Computed values

At the PBEsol level, rock-salt AgCl (+1.6% strain along [111], no Poisson relaxation) (remark: without LO-TO splitting) shows a highest zone-center phonon of 112 cm-1. Experiment gives unstrained AgCl (Fm-3m) a highest zone-centre phonon of 105 cm⁻¹ (290 K, far-infrared reflection).

At the r2SCAN+rVV10 level, SnSe (space group #42) (P = 4 GPa) (remark: without LO-TO splitting) shows a highest zone-center phonon of 167 cm-1.

At the PET-OMat-S (machine-learned potential) level, PdNi2AgSn2 (space group #65) (+2.4% (100) biaxial strain) (remark: without LO-TO splitting) shows a highest zone-center phonon of 217 cm-1.

At the HISS level, In3AlNSb3 (space group Amm2) (+4.5% shear strain between [010] and [001]) (remark: without LO-TO splitting) shows a highest zone-center phonon of 476 cm-1.